[DFT (LDA)] SnSi3 (P-4m2): atomic volume = 22.8 Å³ per atom
[MACE-MPA-0 (machine-learned potential)] GaLuSb (Imma) (remark: doubtful: it relaxed to a cell whose proportions differ from the given one's by over 8%): atomic volume = 25.6 Å³ per atom
[DFT-r2SCAN] W3GeSi5 (Fmm2): atomic volume = 13.7 Å³ per atom
[PBEsol+D3(BJ)] MgO (Fm-3m), +1.5% uniaxial strain along [111]: atomic volume = 9.4 Å³ per atom; vs expt.: unstrained MgO (Fm-3m): volume 9.28 Å³/atom (77 K, diffraction)
[MACE-MPA-0 (machine-learned potential)] SnSi2 (P3m1): atomic volume = 25.1 Å³ per atom
[PBE+D3(BJ)] Ga4SeS3 (P3m1), +1.5% biaxial strain parallel to (0001): atomic volume = 22.9 Å³ per atom
[DFT (LDA)] Ge3Si (P-6m2), uniaxial [0001] strain of -2%: atomic volume = 21.5 Å³ per atom
[DFT-r2SCAN] Sn4S2SeTe (I-4m2): atomic volume = 27.3 Å³ per atom
[DFT-PBE] Al4AgMn (I4/mmm): atomic volume = 17.6 Å³ per atom
[DFT-r2SCAN] ZrSnO3 (P4mm): atomic volume = 14.5 Å³ per atom
[vdW-DF-C09] FeOCl-type titanium nitride bromide, uniaxial [001] strain of -3%: atomic volume = 17.2 Å³ per atom; vs expt.: unstrained TiNBr (Pmmn): volume 18.26 Å³/atom (diffraction)
[DFT-PBEsol] PdFe2Co (P3m1): atomic volume = 12.2 Å³ per atom
[DFT-PBEsol] HgCdTe2 (R-3m): atomic volume = 27.2 Å³ per atom
[GFN1-xTB (tight binding)] Al6P5As (C222): atomic volume = 21.4 Å³ per atom
[GFN1-xTB (tight binding)] zinc-blende GaAs (F-43m): atomic volume = 24.1 Å³ per atom; vs expt.: volume 22.59 Å³/atom (diffraction)
[r²SCAN+D3(BJ)] Ga6In2Se5S3 (P3m1), -0.75% biaxial strain parallel to (0001): atomic volume = 24.2 Å³ per atom
[DFT-PBE] lithium metathiogermanate (Li2GeS3) (Cc): atomic volume = 20.8 Å³ per atom
[DFT-PBEsol] Ba2Ag2PBi (P-6m2), -1.5% biaxial strain parallel to (11-20): atomic volume = 28.1 Å³ per atom
[SevenNet-0 (machine-learned potential)] Cs6OBr4 (R-3c): atomic volume = 45.6 Å³ per atom
[DFT-PBEsol] scandium aluminate (ScAlO3) (R3c): atomic volume = 9.8 Å³ per atom; vs expt.: ScAlO3 (Pnma): volume 9.30 Å³/atom (283 K, diffraction)
[DFT-PBEsol] MgSc2O4 (R3m), pressurized to 2.5 GPa: atomic volume = 11.9 Å³ per atom
[PET-OMat-S+D3(BJ) (machine-learned potential)] TaNbP2 (Pc), -2% biaxial strain in the (001) plane: atomic volume = 15.2 Å³ per atom
[DFT-PBEsol] GeSiO4 (P-42_1m), uniaxial [001] strain of +1%: atomic volume = 8.6 Å³ per atom
[PET-OMat-S (machine-learned potential)] Ba2FeTaO6 (P4/mmm), -3% biaxial strain in the (001) plane (remark: not the ground state): atomic volume = 13.5 Å³ per atom